HSE06 gives MgCs2GeTe4 (Fddd) a calculated band-gap energy of 1.7 eV.
HSE06 gives Hg2Mg2Te3I2 (P-4m2) a calculated band-gap energy of 0.9 eV.
HSE06 predicts that Zn2HgRb2GeTe6 (C2/c) has a calculated band-gap energy of 1.0 eV.
r2SCAN gives TlTaO3 (Fd-3m) a calculated band-gap energy of 0.6 eV.
r2SCAN gives Ba2TaW3N9 (P63/m) a calculated band-gap energy of 2.1 eV.
r2SCAN predicts that ordered PtHg0.25Zn0.75 (P4/nmm) has a calculated band-gap energy of 0.0 eV.
r2SCAN predicts that MnCN2 (manganese(II) carbodiimide) (R-3m) has a calculated band-gap energy of 1.9 eV. When MnCN2 (R-3m) is measured, the band gap is 3.4 eV (powder, 295 K, N K-edge X-ray emission and absorption).
r2SCAN gives NiSi3P4 (Pmc21) a calculated band-gap energy of 0.4 eV.
HSE06 predicts that ZnRu2As2 (P-4c2) has a calculated band-gap energy of 0.9 eV.
PBE0 predicts that TaLiCs2O4 (Pca21) has a calculated band-gap energy of 6.6 eV.
HSE06 gives Sn2Li2Te3 (R-3m) a calculated band-gap energy of 0.7 eV.
HSE06 predicts that ordered Cd0.25Zn0.75Se (P21) has a calculated band-gap energy of 2.2 eV. Measurements on Cd0.25Zn0.75Se (alloy, F-43m) find a band gap of 2.46 eV (film, 15 K, photoluminescence).